Computed values

formula & symmetry & expt. & method & calculated band gap [eV] \\
\hline
K2 O6 Re1 Sc1 & Fm-3m, cubic & - & DD-r2SCANH with spin-orbit coupling & 3.14 \\
PaP3 & P63/mmc & - & r²SCAN & 0.00 \\
Cu1 K1 Os1 P2 & I-4m2, tetragonal & - & r²SCAN & 0.00 \\
Cu2 I4 Zn1 & I-42m, tetragonal & Cu2 I4 Zn1 (I-42m): band gap = 3.1 eV (film, optical absorption) & HSE & 3.11 \\
O3 Sr2 Tl2 & R-3m, rhombohedral & - & HSE & 2.72 \\
Ge1 I1 K1 O6 & P312, trigonal & - & HSE06+D3 & 4.92 \\
Na5 P3 Si1 & C2/m, monoclinic & - & r²SCAN & 1.24 \\
As1 Cu3 Ga4 Se6 & R3, rhombohedral & - & HSE & 1.36 \\
Mo1 Se4 W1 & P-6m2, hexagonal & Mo0.5W0.5Se2 (monolayer, P63/mmc): optical gap = 1.57 eV (monolayer, 300 K, photoluminescence) & HSE & 1.53 \\
Be1 Te4 Zn3 & I-42m, tetragonal & - & HSE & 2.67 \\
Hg1 O2 Sr1 & R-3m, rhombohedral & - & G0W0 with spin-orbit coupling & 4.58 \\
InPb3 & R-3m & - & r²SCAN & 0.00 \\
F1 Tl1 & P4/nmm, tetragonal & - & r2SCAN+rVV10 & 3.10 \\
SrMgNiH4 & P213 & - & HSE & 2.80 \\
RhPdCuGa & F-43m & - & GGA-PBEsol & 0.00 \\
RbAlTe2 & I-42d & - & HSE & 2.92 \\